DFT results

## cubic rhenium trioxide (space group Pm-3m)
DFT-r2SCAN results
density of electronic states g(E) within roughly 0.2 eV on either side of the Fermi level: 0.209 states/eV per atom
avg. Fermi velocity v<sub>F</sub>: 9.090 10⁵ m/s
polarization-averaged intraband plasma energy: 5.878 eV
⟨ρλ⟩ (orientational average): 12.93 10⁻¹⁶ Ω m²
experiment: plasma energy 5.5 eV

## Hf<sub>3</sub>VAl<sub>2</sub>C<sub>2</sub> (hafnium vanadium aluminum carbide) (space group P3m1)
optB88-vdW results
remark: doubtful: the average over energy may be far from the value at the Fermi level itself, and can even change the other way
density of electronic states g(E) within roughly 0.2 eV on either side of the Fermi level: 0.472 states/eV per atom

## Nb2Pt (space group I4/mcm)
HSE12 results
density of electronic states g(E) within roughly 0.2 eV on either side of the Fermi level: 0.557 states/eV per atom
arithmetic mean of the Voigt and Reuss shear moduli: 110.7 GPa
modulus of elasticity (Hill average): 287.6 GPa
elastic constant C<sub>11</sub>: 381.7 GPa
elastic constant C<sub>12</sub>: 190.3 GPa
elastic constant C<sub>13</sub>: 131.0 GPa

## TaNiAs (space group P-62m)
MS2 results
density of electronic states g(E) within roughly 0.2 eV on either side of the Fermi level: 0.516 states/eV per atom

## VNb3C2N2 (space group P3m1)
BEEF-vdW results
density of electronic states g(E) within roughly 0.2 eV on either side of the Fermi level: 0.622 states/eV per atom

## NbMo2Al (space group Ama2), on the lattice of WMo2Al
SCAN results
density of electronic states g(E) within roughly 0.2 eV on either side of the Fermi level: 0.618 states/eV per atom

## GaSc<sub>4</sub>PS<sub>2</sub> (space group P2/m)
r2SCAN+SOC results
density of electronic states g(E) within roughly 0.2 eV on either side of the Fermi level: 0.252 states/eV per atom

## cubic FeBaO<sub>3</sub> (space group Pm-3m), under biaxial strain of +1.2% in the (111) plane
DFT-r2SCAN results
density of electronic states g(E) within roughly 0.2 eV on either side of the Fermi level: 0.120 states/eV per atom
DOS spin polarization near E<sub>F</sub>: 86.62 %
largest local spin magnetic moment μ<sub>spin</sub>: 3.428 μB
elastic strain energy: 3.860 meV per atom
average in-plane normal stress (+ tensile, − compressive): 4.127 GPa

## YZnSi (yttrium zinc silicide) (space group I4<sub>1</sub>md), same cell size and shape as LaZnSi
DFT-HSE06 results
density of electronic states g(E) within roughly 0.2 eV on either side of the Fermi level: 0.353 states/eV per atom

## Sn<sub>3</sub>S<sub>5</sub>Te (space group Cm), same cell size and shape as W<sub>3</sub>S<sub>5</sub>Te
DFT (LDA) results
density of electronic states g(E) within roughly 0.2 eV on either side of the Fermi level: 0.352 states/eV per atom

## SnSTe (space group P63mc), +1% uniaxial strain along [1-100]
r2SCAN+D3(BJ) results
density of electronic states g(E) within roughly 0.2 eV on either side of the Fermi level: 0.181 states/eV per atom
elastic strain energy: 0.399 meV per atom
tension-positive uniaxial stress: 0.554 GPa

## Hf<sub>2</sub>Ti<sub>2</sub>C<sub>3</sub> (hafnium titanium carbide) (space group I4/mmm)
BEEF-vdW results
density of electronic states g(E) within roughly 0.2 eV on either side of the Fermi level: 0.474 states/eV per atom